Calculations on YVO4 (I41/amd) with PET-OMAD-S (machine-learned potential) yield an elastic constant C44 of 43.16 GPa, a Poisson's ratio (Hill average) of 0.335, a longitudinal speed of sound in a polycrystal of 6.813 km/s, a transverse speed of sound in a polycrystal of 3.395 km/s and an elastic Debye temperature of 480.6 K. Measurements on it find a C44 of 48.2 GPa (zircon, 300 K, ultrasonic). Measurements on YVO4 (I41/amd) find a Poisson's ratio of 0.33 (single crystal, Nd-doped).

With r2SCAN+D4, we obtain for Al1 In1 O4 Zn1 (Imma) a static dielectric constant of 10.5.

Calculations on In1 Si1 Te3 (P-31m) ((0001) plane strained biaxially by +0.8%) with DFT (r2SCAN) yield a theoretical smallest direct gap of 0.994 eV.

Calculations on Ag1 S2 Sc1 (R-3m) with DFT (r2SCAN) yield a mean electron effective mass of 0.42 m_e.

With r2SCAN+rVV10, we obtain for ordered Ba0.5Sr0.5CuCrAs2 (C222) a theoretical band gap of 0.00 eV.

With GW (G₀W₀@HSE06), we obtain for Al1 Cl6 Cs2 Li1 (Fm-3m) (external pressure of 1.5 GPa) a theoretical band gap of 7.13 eV.

With DFT (r2SCAN), we obtain for Ag1 Cd5 (P-6m2) a Drude plasma energy (mean over directions) of 7.035 eV, a Drude plasma energy (in the basal plane) of 7.075 eV, a Drude plasma energy (along c) of 6.956 eV, a resistivity times mean free path, ρλ (mean over directions) of 14.11 10⁻¹⁶ Ω m², a resistivity times mean free path, ρλ (in the basal plane) of 13.19 10⁻¹⁶ Ω m² and a resistivity times mean free path, ρλ (along c) of 16.39 10⁻¹⁶ Ω m².

Calculations on PtAlGe (F-43m) with AM05 (remark: doubtful) yield a density of states within about 0.4 eV of the Fermi level of 0.379 states/eV per atom.

With MGGAC, we obtain for ordered In0.5Ga0.25Al0.25Sb0.5As0.5 (P1) a hole mass (harmonic mean over directions) of 0.201 m_e.

With rigid-ion Morse (force field), we obtain for Mg2ZrO4 (Pbam) a volume of 11.6 Å³/atom.

With WC, we obtain for Hf1 Mg1 Pd2 (P4/mmm) a theoretical band gap of 0.00 eV.

Calculations on Sr2TeI2 (P-3m1) with r2SCAN+rVV10 yield a volume of 42.2 Å³/atom.